Measurements on TaIrSi (Pnma) find a volume of 14.64 Å³/atom (diffraction). cubic TaIrSi in #216 was studied in r²SCAN, where its V/N equals 17.3 Å³/atom.

orthorhombic Sr2ZnAsP in #36 was studied in r²SCAN+rVV10, where its V/N equals 25.8 Å³/atom.

monoclinic Rb2BeO2 in #14 was studied in r²SCAN, where its V/N equals 18.2 Å³/atom.

Within r²SCAN, tetragonal Ba3BN3 in #123 is found to have a V/N of 21.1 Å³/atom.

triclinic RbCdGeP2 in #2 was studied in r²SCAN+rVV10, where its V/N equals 25.6 Å³/atom.

Within r²SCAN+rVV10, tetragonal K2Ca2BiSb in #99 is found to have a V/N of 39.2 Å³/atom.

As measured, (I2)(AsF6) (C2/m) has a volume of 19.58 Å³/atom (diffraction). Within r²SCAN+rVV10, monoclinic (I2)(AsF6) in #12 is found to have a V/N of 18.9 Å³/atom.

rhombohedral CuTaO3 in #148 was studied in r²SCAN, where its V/N equals 11.6 Å³/atom.